* GaP: revPBE mean atomic volume 21.7 A^3/atom; vs measured: volume 20.24 Å³/atom (diffraction)
* tetragonal CdZn2P2 (space group P-42m, #111), at 5 GPa: DFT (PBEsol) mean atomic volume 18.3 A^3/atom
* M'-YTaO4 (space group P2/c, #13), -1.5% biaxial strain in the (001) plane: MACE-MPA-0 (machine-learned potential) mean atomic volume 12.5 A^3/atom; vs measured: unstrained YTaO4 (P2/c): volume 12.25 Å³/atom (diffraction)
* tausonite (SrTiO3), +2.25% shear strain between [110] and [001]: DFT (PBEsol) strain energy 2.115 meV atom⁻¹, shear component of the stress tensor 2.566 GPa
* tetragonal InTe, -2.25% uniaxial strain along [110]: BLYP strain energy 1.347 meV atom⁻¹, uniaxial tensile stress (negative in compression) -0.448 GPa
* trigonal W2MoS4Se2 (space group P3m1, #156), +2% uniaxial strain along [0001]: PET-OMat-S+D3(BJ) (machine-learned potential) mean atomic volume 18.7 A^3/atom
* hexagonal ordered YIn0.5Ga0.5S3 (space group P-6m2, #187): DFT (r2SCAN) computed E_gap 0.69 eV
* hexagonal WVS4 (space group P-6m2, #187), -1% uniaxial strain along [1-100]: PBE+D3(BJ) mean atomic volume 16.8 A^3/atom
* Ni2GeSi (space group Pmm2): DFT (PBE) distance from silicon to the furthest atom in its first coordination sphere 2.774 Å
* cubic WS3 (space group Pm-3m, #221): DFT (PBEsol) density of electronic states g(E) within roughly 0.2 eV on either side of the Fermi level 0.624 states/eV per atom
* D022 TaAl3, on the lattice of TaGa3: DFT (PBEsol) density of electronic states g(E) within roughly 0.2 eV on either side of the Fermi level 0.158 states/eV per atom, Fermi-surface average of v_F 3.648 10⁵ m/s, direction-averaged ω_p 2.166 eV, ab-plane unscreened plasma frequency 2.053 eV, Drude plasma energy ħω_p along the c axis 2.375 eV, ⟨ρλ⟩ (orientational average) 46.15 10⁻¹⁶ Ω m²
* rhombohedral Ag5AsBr2 (space group R-3m, #166), at 1.5 GPa: DFT (PBEsol) cell parameter a 4.290 Å, c-axis lattice parameter 32.48 Å, crystallographic density D_x 7.450 g/cm^3, average nearest-neighbour interatomic distance 2.680 Å, shortest bond length from Br to its first coordination sphere 2.862 Å, distance from bromine to the furthest atom in its first coordination sphere 3.154 Å
* monoclinic CoRu (space group P2/m, #10): DFT (PBEsol) mean atomic volume 11.8 A^3/atom
* monoclinic Ta3W2C5 (space group C2/m, #12), -1.5% biaxial strain in the (001) plane: PET-OMat-S (machine-learned potential) mean atomic volume 10.8 A^3/atom
* CuAl2-type Ta2Ni (space group I4/mcm, #140): PET-OMat-S (machine-learned potential) mean atomic volume 15.6 A^3/atom; vs measured: volume 15.69 Å³/atom (diffraction)
* c-BN, -2% biaxial strain in the (001) plane: PBE+D4 lowest zone-center optical phonon frequency (negative if imaginary) 1076 cm^-1, average ε_∞ 4.574; vs measured: unstrained BN (F-43m): electronic permittivity 4.5
* hexagonal RuCoNi2 (space group P-6m2, #187): DFT-LDA computed E_gap 0.00 eV
* monoclinic ordered Ge1.5Si1.5N4 (space group C2, #5), +2.4% uniaxial strain along [100]: DFT (PBE) mean atomic volume 10.8 A^3/atom
* monoclinic Li2PbO2 (space group C2/c, #15): MACE-MPA-0 (machine-learned potential) (remark: without LO-TO splitting) highest optical phonon frequency at Γ 744 cm^-1
* ordered Cd0.5Zn0.5Cl2, two-dimensional (2D) nanosheet: DFT (PBE) computed E_gap 4.04 eV
* monoclinic HfSi3O8 (space group C2/m, #12), on the lattice of GeSi3O8: DFT (PBEsol) average nearest-neighbour interatomic distance 1.768 Å, ⟨d⟩ from the Hf site to its 6 NNs 1.989 Å
* trilayer nickelate La4Ni3O8, +2% biaxial strain in the (001) plane: DFT (PBE) (remark: doubtful) density of electronic states g(E) within roughly 0.4 eV on either side of the Fermi level 0.296 states/eV per atom, spin polarisation in the vicinity of the Fermi level -46.24 %
* Ga4TeSe3 (space group P3m1), +2.25% uniaxial strain along [11-20], other dimensions held: HSE06@PBE (remark: doubtful: the step to a band edge, which was taken from another method's bands, may not hold here) computed E_gap 0.44 eV
* Na3LiNb4O12 (space group C2), -0.75% biaxial strain in the (001) plane: DFT (r2SCAN) harmonic mean of the directional hole effective masses 3.691 m0, strain energy 1.207 meV atom⁻¹, average in-plane stress (tensile positive) -1.940 GPa